Crystal  Space group  Case  Method  Remark  Result  observed
double-layer PtSe2 with a 180° interlayer rotation and atomic planes stacked AbC CbA from bottom to top  -  under a vertical pressure of 2 GPa, sites lettered from the bottom, anions in capitals  r2SCAN+rVV10  not checked against measurements  H − H(AbC AcB) 231.20 meV per unit cell; interlayer distance between facing atomic planes 3.531 Å  -
aluminum nitride (AlN)  -  complex formed by a nitrogen vacancy and oxygen substituting for nitrogen, charge 0, atom: Al with 2 N at 1.92 to 1.93 Å and 1 O at 2.10 Å, 1.8 Å from the defect  r2SCAN ΔSCF  such values missed their lab check, which had only other elements  Al 2p core-level shift relative to the perfect crystal -0.29 eV; initial-state component of the aluminum 2p XPS chemical shift, referenced to the defect-free host 0.29 eV; core-hole screening component of the aluminum 2p XPS chemical shift vs. the defect-free crystal -0.58 eV  -
Σ93 (825)[11-2] symmetric tilt grain boundary in fcc Al  -  -  LAK + Landauer transport  the same calculation in r2SCAN missed its lab check  specific resistance 0.371 fΩ m²; mean probability of electron backscattering at the interface 33.7 %; area-normalized Landauer conductance 0.9090 ×10¹⁵ S/m²  -
two-atom system of uncharged H and Hg in free space  -  lowest electronic state found, relative to the separate atoms  scalar-relativistic ωB97M-V  not checked against measurements  pair potential V(r) at r = 0.7 Å 45.12 eV; pair potential V(r) at r = 0.8 Å 26.76 eV; pair potential V(r) at r = 0.9 Å 15.96 eV; pair potential V(r) at r = 1 Å 9.385 eV; pair potential V(r) at r = 1.1 Å 5.306 eV; pair potential V(r) at r = 1.2 Å 2.772 eV  -
monoclinic (P21/c) ZrO2 with Lu on 6.25% of the cation sites and Ta on 6.25% of the cation sites  -  stress-free, one quasi-random Zr28Lu2Ta2O64 cell  r2SCAN  not checked against measurements  energy above the polar orthorhombic phase (Pca2_1) -47.2 meV per formula unit  -
SiH2Cl2 adsorbed on the bare (111) facet of Ni  -  coverage 1.20 per nm², reacted: split into SiHCl (on Ni), H (on Ni) and Cl (on Ni), 1 Si-H and 1 Si-Cl bonds opened  r2SCAN+rVV10  -  adsorption energy contribution from nonlocal vdW correlation -0.48 eV  -
hydroxylated tetragonal SrTiO3(001), SrO-ended, with 3.3 OH that bridge two Sr and 3.3 lattice OH per nm²  -  etch step *Sr + *OH + HBr(g) → *Sr-Br + H2O(g) (HBr turning OH into H2O, with its Br going to Sr), 1.21 nm² cell  RPBE//r2SCAN+rVV10  not checked against measurements; the surface is metastable, as it has a lower form  energy of the separated products relative to the separated reactants -1.16 eV; final-state energy before desorption, relative to the separated reactants -1.45 eV; product desorption energy 0.29 eV  -
interstitial O in non-crystalline In-Ga oxide of metal ratio In:Ga = 1:5  -  at a site where it rests at charge 0 as a peroxide ion, with O bonded to Ga at 1.89 Å, In at 2.19 Å, and O bonded to Ga at 1.92 Å, Ga at 1.99 Å, Fermi level at the conduction band minimum, against ½O2  DD-PBE0  a learned potential made the glass; not checked against measurements, and a related check on crystals missed; a single hole may be bound too weakly; one site in one model; a lower form of another sort isn't counted  defect formation energy, q = -1 -0.38 eV  -
amorphous indium gallium zinc oxide with an atomic ratio of In:Ga:Zn = 1:4:1  -  In atom (bonded to 5 O; to 6 O without the defect; 2.82 Å from the defect) at an O vacancy (charge +2; the missing O was bonded to 1 In and 2 Ga; nearest metals Ga at 1.7 Å, Ga at 2.1 Å, In at 2.8 Å, Zn at 3.0 Å and Ga at 3.4 Å)  LAK on r2SCAN geometries  such values missed their lab check, which had only other elements; a learned potential made the glass  C_Q (e²qQ/h) of ¹¹⁵In -257 MHz  -
bare RuAl(110)  -  surface Ru atom (bonded to H, 6 Al and 4 Ru; level with the adsorbate-free surface's top heavy atom) beside reacted SiH2 (split into SiH (on Ru) and H (on Ru)), coverage 1.00 per nm²  r2SCAN+rVV10  other products may be lower  d(Ru–H) 1.87 Å; min. Ru-Al bond distance 2.56 Å; distance from Ru to its farthest bonded Al neighbor 2.62 Å; minimum Ru–Ru bond length 2.89 Å; upper end of the Ru–Ru bond-length range 3.03 Å  -
one Cu atom on free-standing monolayer 1H-WSe2 with two Se vacancies, one in each face and as close as they can be  -  -  HSE06+rVV10 on r2SCAN+rVV10 geometries  not checked against measurements  energy barrier for passing through the monolayer from the landing site 2.86 eV  -
gaseous MoF4Cl2⁺  -  doublet, cation of: dichlorotetrafluoromolybdenum  ωB97X-D3(BJ)  -  smallest ∠(F–Mo–F) 88 deg; max. bond angle F-Mo-F 159 deg  -
Si  -  complex formed by a substitutional boron atom and a substitutional gold atom, charge 0, spin 1, about C1 symmetry, nucleus: Si with 4 Si at 2.35 to 2.36 Å, 6.81 Å from the atom with the most spin  DD-PBE0 on HSE06 geometries  the ground state is unsure; the isotropic part lacks core polarization  ²⁹Si Fermi contact term -9.57 MHz; axial spin-dipolar term b of the ²⁹Si A-tensor (A∥ = a_iso + 2b) -2.04 MHz  -
interfacial C in the Rh(111)/bcc-Ta(110) coincidence-lattice supercell  -  one solute atom per 0.75 nm², matched at 6:5 surface cells, rotated by 19.5°, Ta strained by -0.4% and -2.4%  PBEsol  the same calculation in r2SCAN missed its lab check; an idealized interface, with no sites tried inside the Ta; the conductor would break within itself first  ΔW_sep per solute atom (Rice-Wang), solute on the Rh fracture surface, negative for embrittlement 0.19 eV  -
substitutional N at the O site in a-InGaZnO with In:Ga:Zn = 3:1:1  -  at an O site originally bonded to Zn at 1.91 Å, Zn at 1.94 Å, In at 2.10 Å, Fermi level at the conduction band minimum, against ½N2 and ½O2  HSE06 (relaxed in HSE06)  a learned potential made the glass; not checked against measurements, and a related check on crystals missed; one site in one model; may include the glass's own relaxation  defect formation energy, q = 0 4.33 eV; defect formation energy, q = -1 4.24 eV  -
cyclo[C(CHCH2)CHCHCHCH]_ad + O_ad → cyclo[C(CHCH)CHCHCHCH]_ad + OH_ad on the (111) surface of Rh  -  -  r2SCAN+rVV10//rev-vdW-DF2  not checked against measurements; the slab's lower magnetic state isn't used  reaction energy with each species adsorbed separately 0.21 eV  -
clean Mo(110)  -  ordered monolayer of the carboxylic acid C9H18O2 (R-COOH → RCOO* + ½ H2, R = octyl), 4.77 molecules per nm², 1 per cell  BEEF-vdW on rev-vdW-DF2 geometries  not checked against measurements  WF of the uncoated surface 4.79 eV  -
bare Ru(0001)  -  C atom (bonded to O and Co, and to 3 Ru of the surface; one of 2 alike) of intact adsorbed CoCp(CO)2, coverage 0.99 per nm²  r2SCAN ΔSCF on r2SCAN+rVV10 geometries  its lab check passed, but had no case like this; at best metastable, as a reacted form is lower  binding energy of the C 1s photoemission line (zero at the Fermi level, calibrated using one measured line) 285.26 eV  -
decomposition of adsorbed Si3H8 to adsorbed SiH3SiHSiH3 and adsorbed H on silicon-terminated CoSi2(111) with 16.1 preadsorbed silicon atoms per square nanometer  -  1.12 nm² cell  rev-vdW-DF2  this method missed its lab check on clean surfaces' barriers  activation energy (Ea) relative to the adsorbed reactant state 0.52 eV; Ea,rev (from separately adsorbed products) 1.50 eV; ETS relative to the gas-phase reactant 0.03 eV  -
elementary step SiH3Br* + * → SiH2Br* + H* on tetragonal WSi2(112) with Si termination  -  -  RPBE//rev-vdW-DF2  the reactant is unbound in this method, so this means little  activation energy (Ea) relative to the adsorbed reactant state 0.52 eV  -
β-phase Si3N4 (0001) surface with areal densities of 6.0 NH2/nm² and 6.0 NH/nm²  -  band of the antisymmetric deformation of CH3 bonded to N (4 modes per cell) at the reacting site after the step N-H* + SiMe2(NMe2)2 → N-SiMe2(NMe2)* + HNMe2, 1.5 nm² cell  PBEsol  such values missed their lab check in r2SCAN+rVV10; the product may have lower forms  intensity-weighted mean harmonic frequency 1416 cm⁻¹  -
interstitial O in non-crystalline Ga-Zn oxide of metal ratio Ga:Zn = 2:1  -  at a site where it rests at charge 0 as a peroxide ion, with O bonded to Ga at 2.06 Å, Ga at 2.22 Å, and O bonded to Ga at 1.95 Å, Ga at 2.08 Å  HISS  a learned potential made the glass; not checked against measurements, and a related check on crystals missed; a single hole may be bound too weakly; one site in one model  U_eff -0.45 eV  -
wurtzite GaN  P63mc  Mn on Ga's site, charge +2, spin 1, about C3v symmetry, nucleus: Ga with 4 N at 1.94 to 1.97 Å, 6.08 Å from the atom with the most spin, mean of 6 alike  HSE06  the isotropic part lacks core polarization  isotropic hf interaction constant a of ⁶⁹Ga 1.41 MHz; ⁶⁹Ga anisotropic hyperfine parameter b (A∥ = a + 2b) 0.07 MHz  -
Si36O75H6 model of amorphous SiO2 with a 1:6 OH-to-Si ratio  -  reaction Si-O + H2O → Si-OH + H-O of one molecule with one Si-O bond, at one 1.62 Å bond picked as typical, with the attacked Si bonded to 4 O, and the leaving O to 2 Si at an angle of 131° to the bond, with the molecule beside it, before it reacts  r2SCAN+rVV10  the glass is a bond-switching model  net Bader charge of the silicon atom under attack 3.27 e; Bader charge of the leaving oxygen -1.62 e; AIM charge on the oxygen atom from the reactant molecule -1.27 e; Bader charge of the transferred hydrogen 0.63 e  -
MgO  Fm-3m  N on O's site, charge +1, spin 1, about D3d symmetry, nucleus: O with 6 Mg at 2.10 to 2.15 Å, 2.92 Å from the atom with the most spin, mean of 6 alike  HSE06  -  isotropic ¹⁷O hyperfine constant A_iso -4.06 MHz; ¹⁷O anisotropic HFCC A_aniso (A∥ = A_iso + 2A_aniso) -4.91 MHz; ¹⁷O NQCC -1.10 MHz; asymmetry parameter of the electric-field-gradient (EFG) tensor 0.55; atomic spin population (Voronoi partitioning) 0.053 electrons; s-orbital spin population in the atom's PAW sphere 0.001 electrons  -
rock-salt HfC  Fm-3m  -  RPBE  -  cell length a 4.679 Å  a = 4.64 Å (powder, X-ray diffraction)
β-ZrF4(-111)  -  reaction Zr* + F* + C2H6(g) → Zr(C2H5)* + HF(g) at a top Zr atom (originally bonded to 6 F), 1.80 nm² cell  RPBE//r2SCAN+rVV10  not checked against measurements  reaction energy of the ligand's uptake 2.63 eV  -
SnF4(001)  -  top Sn atom (originally bonded to 6 F) carrying 1 I (the surface has 1 F fewer), 1.65 nm² cell  r2SCAN+rVV10  -  Bader charge on Sn 2.47 e; outward displacement of the Sn atom 0.13 Å; minimum Sn-surface bond length 2.06 Å; number of surface bonds retained by the Sn atom 4  -
low-k organosilicate glass (SiCOH) with a 1:3 CH3:Si ratio (Si30C10O55H30 supercell)  -  reaction Si-CH3 + HCl → Si-Cl + CH4 of one molecule with one Si-CH3 bond, at one 1.83 Å bond picked as typical, with the attacked Si bonded to 3 O and 1 C, and the leaving C to 3 H and 1 Si at angles of 110°, 110° and 112° to the bond, with the molecule beside it, before it reacts  r2SCAN+rVV10  the glass is a bond-switching model  net Bader charge of the silicon atom under attack 3.14 e; Bader charge of the leaving carbon -0.78 e; AIM charge on the chlorine atom from the reactant molecule -0.39 e; Bader charge of the transferred hydrogen 0.37 e  -
one Cl atom replacing one O atom in a-InGaZnO4  -  at an O site originally bonded to Ga at 1.93 Å, Zn at 1.95 Å, Ga at 1.97 Å  DD-PBE0  a learned potential made the glass; not checked against measurements; one site in one model; includes a lasting rearrangement of the glass  (1+/1-) CTL below the CBM -0.59 eV  -
tetragonal (P42/nmc) Hf0.5Zr0.5O2 with Y on 12.5% of the cation sites and compensating vacancies on 3.12% of the O sites  -  stress-free, one quasi-random Hf14Zr14Y4O62 cell  LDA  not checked against measurements  computed energy gap (counting any defect levels) 4.04 eV  -
gas-phase dissociation W(CO)4(CNMe) → W(CO)4 + CNMe  -  CNMe: methyl isocyanide  B2GP-PLYP-D3(BJ)//ωB97X-D3(BJ)  not checked against measurements  bond dissociation energy (BDE) at 0 K 2.28 eV  -